Calculated properties

r2SCAN meta-GGA predicts that ZrMo5Ge2 [P-4m2] has a volume of 15.7 Å³/atom.

In the lab, unstrained LiNbO3 (R-3) shows a volume of 11.26 Å³/atom (diffraction). HSE06 hybrid DFT gives ilmenite-type lithium niobate [R-3] (+1% biaxial strain in the (11-20) plane) a volume of 11.3 Å³/atom.

r2SCAN meta-GGA gives AgSiAs [R3m] a volume of 23.0 Å³/atom.

SCAN gives RbNaSe [P4/nmm] a volume of 30.7 Å³/atom.

MACE-MPA-0 (machine-learned potential) gives Sc3NbO [Pm-3m] a volume of 17.6 Å³/atom.

r2SCAN meta-GGA gives LuFCl2 [C2/c] a volume of 19.5 Å³/atom.

optB88-vdW gives Sc3CoAl3Ga2 [P-62m] a volume of 17.1 Å³/atom.

rVV10 predicts that SnGe7As8Se8 [P2] has a volume of 27.1 Å³/atom.

DFT-LDA predicts that ZnNbF6 [P312] (+2.4% biaxial strain in the (0001) plane) has a volume of 12.2 Å³/atom.

r2SCAN meta-GGA predicts that Ti4CuZn [P4/mmm] has a volume of 15.6 Å³/atom.

GGA-PBEsol predicts that LaSc5O9 [Cm] has a volume of 11.8 Å³/atom.

BEEF-vdW gives MgCd4S5 [Imm2] a volume of 25.9 Å³/atom.

HSE06 hybrid DFT predicts that RhZn2In [I-4m2] has a volume of 15.5 Å³/atom.

HSE06 hybrid DFT gives Li3AgSn2O6 [P21] a volume of 13.7 Å³/atom.

MACE-MPA-0 (machine-learned potential) predicts that CaBi2ZrO6 [R3] (at 4.5 GPa) has a volume of 15.0 Å³/atom.

MACE-MPA-0 (machine-learned potential) predicts that MgZnO2 [Pmmn] has a volume of 9.9 Å³/atom.

GGA-PBEsol predicts that Mo2Ru3Ag3 [Amm2] has a volume of 15.0 Å³/atom.

GGA-PBEsol predicts that TiSn3S8 [R-3m] has a volume of 22.3 Å³/atom.

HSE06 hybrid DFT gives Mg3Ru [P63/mmc] a volume of 17.3 Å³/atom.

r²SCAN+D3(BJ)-ATM predicts that K2BaPtO4 [I-4m2] has a volume of 17.1 Å³/atom.

GGA-PBEsol gives SrSb2SnO6 [R3] a volume of 17.0 Å³/atom.

GGA-PBEsol gives LaAg4In [F-43m] a volume of 20.4 Å³/atom.

r2SCAN meta-GGA gives HfW3B4 [Pmm2] a volume of 10.9 Å³/atom.

When FeAl (Pm-3m) is measured, the volume is 12.32 Å³/atom (diffraction). HSE06 hybrid DFT predicts that iron monoaluminide [Cmcm] has a volume of 13.6 Å³/atom.